DFT results

compound; space group; system; theory; remark; result; measured
SrMnP2; I4/mmm; at 1.5 GPa; r2SCAN meta-GGA; -; net magnetic moment μ 0.00 μB per atom; -
ScAgSe2; P212121; -; GW (G₀W₀@r²SCAN); -; calculated direct band gap 1.913 eV; -
BeCu₂GeS₄; I4̄; under biaxial strain of -1% in the (001) plane; DFT (PBEsol); -; V/N 16.8 Å³/atom; -
C₁₃H₉NSe; P2₁2₁2₁; 2 GPa; HISS; -; calculated direct band gap 3.294 eV; -
Zr₂AlC MAX phase; -; -; optB86b-vdW; doubtful: it includes the strain energy of another functional's geometry; formation energy from the elements -0.73 eV atom⁻¹; -
Cs₂RbRhO₆; Fm3̄m; -; r2SCAN meta-GGA; -; V/N 19.2 Å³/atom; -
Ag₂InAsS₄; I4̄; -; PBE0; -; calculated band-gap energy 2.47 eV; -
BiTlF₆; R3̄; -; TM; doubtful: it includes the strain energy of another functional's geometry; formation energy from the elements -2.16 eV atom⁻¹; -
Bi₂Sb₂STe₅; P2/m; biaxially strained by +1.5% in the (001) plane, cell otherwise fixed; rev-vdW-DF2; -; "strain energy 3.828 meV atom⁻¹; average in-plane stress (σ_xx + σ_yy)/2 (tensile > 0) 1.238 GPa"; -
La6C2SnSb; Fm-3m; -; AM05; -; formation energy from the elements -0.52 eV atom⁻¹; -
NaCuGa₂Te₄; I4̄2m; -; PET-OMat-S (machine-learned potential); -; lowest optical-branch frequency at the BZ center (negative for an imaginary mode) 33.26 1/cm; -
BaSr3Pd; I4mm; -; WC; -; density of states within about 0.2 eV of the Fermi energy 0.623 states/eV per atom; -
Hf4Ru3Zn; P4/mmm; at 8 GPa; r2SCAN meta-GGA; -; V/N 16.4 Å³/atom; -
Mo3Co3Ag2; Pmm2; -; r2SCAN meta-GGA; -; "density of states within about 0.2 eV of the Fermi energy 0.843 states/eV per atom; electron spin polarization in an energy window around E_F -16.30 %; largest local spin magnetic moment μ_spin 1.982 μB"; -
B2 NiMn; -; -1% uniaxial deformation along [001]; PET-OMat-S (machine-learned potential); -; V/N 12.3 Å³/atom; unstrained NiMn (Pm-3m): volume 13.23 Å³/atom (diffraction)
MnBeSe₂; P4̄m2; magnetic ordering: UUD; DFT (PBEsol); -; "largest local spin magnetic moment μ_spin 4.136 μB; relative total energy (ferromagnetic start = 0) -175.2 meV per Mn atom"; -
NbOF₂; P4/mmm; -; MS0; -; "density of states within about 0.2 eV of the Fermi energy 0.482 states/eV per atom; mean Fermi speed 4.151 10⁵ m/s"; -
CoGe2; I4/mcm; -; DFT-LDA; doubtful: it includes the strain energy of another functional's geometry; formation energy from the elements -0.21 eV atom⁻¹; -
NbRuIrCu; Pmmm; -; revTPSS; -; formation energy from the elements -0.18 eV atom⁻¹; -
LiAgC2; P-6m2; -; optPBE-vdW; -; "elastic stiffness c33 372.1 GPa; elastic stiffness c44 2.98 GPa; ν (Hill average) 0.307"; -
C₄MnNS₅; C2/c; -; rVV10; -; average first-shell bond length around the S site 1.552 Å; -
CaCuFeGe₂; I4̄m2; under biaxial strain of +2.4% in the (001) plane; optB88-vdW; not the ground state; net magnetic moment μ 0.42 μB per atom; -
Ti₂MnPt₂CuIn₂; P4̄m2; -; HSEsol; doubtful: the cell isn't fully relaxed; net magnetic moment μ 0.56 μB per atom; -
C₁₆H₃₀Si₂; P1̄; 0.5 GPa; r²SCAN+D3(BJ); -; calculated band-gap energy 3.90 eV; -